r2SCAN0 predicts that a Co-on-Ni substitution in wolframite-type nickel molybdate (1-in-4 replacement) (remark: not the ground state) has a calculated largest energy gap near the Fermi level of 3.723 eV, a calculated gap between the highest occupied and lowest unoccupied levels of 3.723 eV, a net spin magnetic moment per cell of 9 μB and a max. atomic spin moment m$_s$ of 2.695 μB. Measurements on undoped NiMoO4 (P2/c) find a band gap of 1.7 eV (polycrystal, 295 K, optical reflectance edge).

HISS predicts that a Cd-on-Si substitution in wadsleyite (magnesium orthosilicate) [No. 74] (1-in-8 replacement) (remark: doubtful: the cell isn't fully relaxed) has a calculated largest energy gap near the Fermi level of 3.768 eV, a calculated gap between the highest occupied and lowest unoccupied levels of 2.857 eV, a net spin magnetic moment per cell of 2 μB and a max. atomic spin moment m$_s$ of 0.564 μB. Experiment gives undoped Mg2SiO4 (forsterite, Pnma) a band gap of 7.8 eV.

hybrid DFT (HSE06) gives ordered Hg$_{0.75}$Zn$_{0.25}$Te [No. 38] a calculated largest energy gap near the Fermi level of 0.322 eV and a calculated gap between the highest occupied and lowest unoccupied levels of 0.322 eV.

hybrid DFT (HSE06) predicts that an As-on-Se substitution (site 2 of 3) in Pb$_7$S$_4$Se$_3$ [No. 1] (1-in-6 replacement) has a calculated largest energy gap near the Fermi level of 0.217 eV and a calculated gap between the highest occupied and lowest unoccupied levels of 0.000 eV.